{"formula": "(010) monoclinic ordered In0.5Al0.5N surface", "sg": "Cm, monoclinic", "case": "5.0 Å thick layer", "xc": "HSE06@PBE", "calculated minimum direct band gap [eV]": 1.828, "lab value": "In0.5Al0.5N (alloy, wurtzite, P63mc): optical gap 2.56 eV (film, sputtered on sapphire, degenerate n-type 10^20-10^21 cm-3, Burstein-Moss shifted)"}
{"formula": "trigonal Sn2CSi9", "sg": "P3, trigonal", "xc": "LDA", "remark": "doubtful: it includes the strain energy of another functional's geometry", "alloy formation enthalpy from the P3 parent compounds SnSi3 and CSi3 [meV/atom]": 18.98}
{"formula": "monoclinic Ni2Cu3Au3", "sg": "P2/m, monoclinic", "xc": "PET-OMat-S (machine-learned potential)", "cell volume per atom [Å³/atom]": 13.9}
{"formula": "Hg2Sb2Te5", "sg": "P-3m1", "case": "neutral Hg-on-Te antisite (next to 6 Hg), 36-atom cell, from the pure elements", "xc": "PBE+D3(BJ)", "ΔE_f [eV]": 0.27}
{"formula": "triclinic Zn3Cd2HgS6", "sg": "P1, triclinic", "xc": "GGA-PBE", "heat of formation [eV atom⁻¹]": -0.62}
{"formula": "(110) B2 RhAl surface", "case": "10.6 Å thick layer", "xc": "GGA-PBEsol", "electron work function [eV]": 4.96}
{"formula": "rhombohedral In5Bi", "sg": "R-3m, rhombohedral", "case": "In_Bi (q = 0), 24-atom supercell", "xc": "GGA-PBE", "average outward displacement of the defect's nearest neighbors [angstrom]": -0.111, "maximum host-atom displacement Δr_max [angstrom]": 0.117}
{"formula": "tetragonal Zr2TaC2N", "sg": "I4/mmm, tetragonal", "case": "Ti_Zr, substituted fraction x = 1/10", "xc": "AM05", "density of states within about 0.4 eV of the Fermi energy [states/eV per atom]": 0.294}
{"formula": "(11-20) trigonal SiC2 surface", "sg": "P-3m1, trigonal", "case": "4.4 Å thick layer", "xc": "WC", "E_vac − E_CBM [eV]": 4.45}
{"formula": "Heusler TiRu2Al", "sg": "Fm-3m", "case": "(110) surface, 4.3 Å film", "xc": "GGA-PBE", "remark": "doubtful: it includes the strain energy of another functional's geometry", "surface formation energy [J m⁻²]": 2.46}
{"formula": "monoclinic Ni3PtGeSi3", "sg": "Pm, monoclinic", "xc": "revTPSS", "remark": "doubtful: it includes the strain energy of another functional's geometry", "heat of formation [eV atom⁻¹]": -0.54}
{"formula": "rhombohedral ordered GeS0.5Se0.5", "sg": "R3m, rhombohedral", "case": "Ge_Se (q = 0), supercell size: 28 atoms, reference: pure elements", "xc": "GGA-PBE", "remark": "doubtful: it includes the strain energy of another functional's geometry", "ΔE_f [eV]": 1.65}
{"formula": "Al2TeSe", "case": "sheet", "xc": "GGA-PBE", "remark": "doubtful", "E_vac − E_CBM [eV]": 3.62}
{"formula": "cubic Nb3Sb", "sg": "Pm-3n, cubic", "xc": "GGA-PBE", "cell volume per atom [Å³/atom]": 18.5, "lab value": "volume 18.24 Å³/atom (diffraction)"}
{"formula": "hexagonal Zr3O", "sg": "P6_322, hexagonal", "xc": "GGA-PBEsol", "heat of formation [eV atom⁻¹]": -1.48}
{"formula": "In2PSb", "sg": "P3m1", "case": "(11-20) surface, 6.7 Å film", "xc": "revPBE+D3(BJ)", "ionization potential (IP) [eV]": 4.79}